- monoclinic Sc6BC (space group P2/m), (1,1) superlattice: DFT (r2SCAN) average volume per atom 20.6 Å3/atom
- monoclinic Y2SrS4 (space group P2/m): DFT (r2SCAN) average volume per atom 27.2 Å3/atom
- monoclinic B4SbAsP2 (space group Pm), (1,1) superlattice: hybrid DFT (HSE06) average volume per atom 13.5 Å3/atom
- tetragonal CuTa5 (space group P4/mmm): DFT (r2SCAN) average volume per atom 17.0 Å3/atom
- CaTiSb2 (space group R-3m): DFT (PBEsol) average volume per atom 25.3 Å3/atom
- monoclinic NiCoSi2 (space group P21): PET-OMat-S (machine-learned potential) average volume per atom 11.1 Å3/atom
- monoclinic SnCdCuAgSe2S2 (space group C2), (1,1) superlattice: DFT (LDA) average volume per atom 23.0 Å3/atom
- NaLiB2C2 (space group P-6m2), 2 + 2 superlattice: DFT (r2SCAN) average volume per atom 8.5 Å3/atom
- Mo2Ni3Pt3 (space group R-3m), 1 + 1 superlattice: SevenNet-l3i5 (machine-learned potential) average volume per atom 14.0 Å3/atom
- 1T-TaSe2 (space group P-3m1): rev-vdW-DF2 average volume per atom 21.8 Å3/atom; vs lab value: TaSe2 (P63/mmc): volume 21.75 Å³/atom (diffraction)
- TiCoRhSi (space group Cmme), 1 + 1 superlattice: DFT (PBEsol) average volume per atom 12.4 Å3/atom
- orthorhombic Ga2InAuLa (space group Imm2): HISS average volume per atom 22.0 Å3/atom
- tetragonal BiPdRhLaAs (space group P4/nmm): DFT (PBEsol) average volume per atom 21.0 Å3/atom
- orthorhombic TiZrSi2 (space group Pmmm): DFT (LDA) average volume per atom 15.5 Å3/atom
- orthorhombic Ni5Cu5Mn2 (space group Pmm2), (1,1) superlattice: MACE-MPA-0 (machine-learned potential) (remark: not the ground state) average volume per atom 11.8 Å3/atom
- orthorhombic GaAlTe3 (space group Pmm2), (2,2) superlattice: DFT (PBEsol) average volume per atom 34.6 Å3/atom